NaCl-type sodium bromide (P = 3 GPa) was studied in PET-OMAD-S+D3(BJ) (machine-learned potential), where its volume per atom equals 22.3 Å³/atom. In the lab, NaBr (Fm-3m) at ambient pressure shows a volume of 26.65 Å³/atom (305 K, diffraction).

Within MACE-MPA-0 (machine-learned potential), cubic MoGe [P2₁3] is found to have a volume per atom of 15.7 Å³/atom.

trigonal NiCuAl₃ [P3m1] was studied in DFT (PBEsol), where its volume per atom equals 14.0 Å³/atom.

Ti3SiO8 [C2/m] (-0.8% biaxial strain in the (001) plane) was studied in rigid-ion Morse (force field), where its volume per atom equals 9.8 Å³/atom.

Within DFT (r2SCAN), cubic Li₃Ag [Fm-3m] (+2.4% (001) biaxial strain) is found to have a volume per atom of 17.0 Å³/atom.

orthorhombic AuAsF₄ [Cmmm] was studied in DFT (PBEsol), where its volume per atom equals 16.4 Å³/atom.

high quartz (silicon(IV) oxide) (+1.5% (10-10) biaxial strain) was studied in DFT (PBE), where its volume per atom equals 14.2 Å³/atom. In the lab, unstrained SiO2 (P6222) shows a volume of 13.23 Å³/atom (diffraction).

tetragonal Al₃PAs₂ [I-4m2] was studied in optB88-vdW, where its volume per atom equals 22.5 Å³/atom.

Sr2FeNiO6 [P4/mmm] was studied in MACE-MPA-0 (machine-learned potential), where its volume per atom equals 12.0 Å³/atom.

Within DFT (r2SCAN), hexagonal disilver oxide (+1.5% (0001) biaxial strain) is found to have a volume per atom of 14.4 Å³/atom. Measurements on unstrained Ag2O (Pn-3m) find a volume of 17.98 Å³/atom (diffraction).

Within rev-vdW-DF2, hexagonal TaWSe₂Te₂ [P-6m2] (P = 4 GPa) is found to have a volume per atom of 21.9 Å³/atom.

rhombohedral Au₅Sn [R32] (uniaxial strain ε = -2% along [11-20]) was studied in MACE-MPA-0 (machine-learned potential), where its volume per atom equals 19.0 Å³/atom. As measured, unstrained Au5Sn (R32) has a volume of 17.88 Å³/atom (diffraction).